First-principles data

WTcO6 [P4/mmm, tetragonal] / PET-OMat-S (machine-learned potential) / single-crystal elastic constant C44 72.43 GPa
HgZn2SeTe2 [P3m1, trigonal], at 4 GPa / PBEsol / length of lattice vector a 4.188 Å / c lattice constant 10.41 Å / density ρ 6.989 g/cc / average nearest-neighbor distance ⟨dNN⟩ 2.539 Å / min. Hg–1NN distance 2.573 Å / first-shell Hg bond distance (max.) 2.715 Å
CsRbSn2Br6 [P4/mmm, tetragonal], +3% biaxial strain in (100), no Poisson relaxation / r2SCAN (remark: doubtful) / E(ε) − E(0) 11.09 meV atom⁻¹
WMoTe4, sheet, +1.6% biaxial strain in its plane / WC / calculated band gap 0.95 eV
ordered Si0.375Ge0.625 [P-43m, cubic] / PET-OMat-S (machine-learned potential) (remark: without LO-TO splitting) / highest phonon wavenumber at q = 0 (without LO–TO splitting) 391 cm-1
ThFe4Al8 [I4/mmm] / PBEsol / V/N 14.6 Å3/atom
FeGe2 [P4/mmm, tetragonal] / PBEsol / magnetic moment per atom 0.00 μB/atom
MnCoSn2 [Fm-3m, cubic], (111) in-plane biaxial strain of -1.6% / LAK (remark: not the ground state) / magnetic moment per atom 1.16 μB/atom
ScBN2 [R3m, rhombohedral], at the lattice parameters of InBN2 / rSCAN / calculated lowest direct band-gap energy E_dir 2.897 eV
ordered AlP0.5As0.5 [P-4m2, tetragonal], under uniaxial strain of +2% in the [110] direction, other dimensions fixed / r²SCAN+rVV10 / E(ε) − E(0) 3.387 meV atom⁻¹ / uniaxial stress (+ tensile, − compressive) 2.533 GPa
alpha-quartz SiO2 [P3221, trigonal] / PBEsol / electron band mass 0.50 m_e [lab value: SiO2 (amorphous): electron mass 0.5 m_e (film, tunnelling effective mass, thermally grown thin oxide, Fowler-Nordheim tunnelling)]
HfSi2O6 [C222, orthorhombic] / r²SCAN+SOC / calculated lowest direct band-gap energy E_dir 5.687 eV
α-LiBO2, (001) in-plane biaxial strain of -1.5% / r2SCAN / V/N 9.2 Å3/atom [lab value: unstrained LiBO2 (P21/c): volume 9.26 Å³/atom (diffraction)]
CdCl2 [R-3m], -0.75% uniaxial strain along [1-100] / HSE06@PBE / calculated band gap 4.73 eV [lab value: unstrained CdCl2 (R-3m): band gap 6.4 eV (single crystal, near-normal-incidence reflectance)]
fluorite-type CoSi2 / LDA (remark: without LO-TO splitting) / highest phonon wavenumber at q = 0 (without LO–TO splitting) 349 cm-1
hawleyite (CdS) / r²SCAN+D4 / calculated band gap 1.57 eV [lab value: band gap 2.5 eV (β, zincblende)]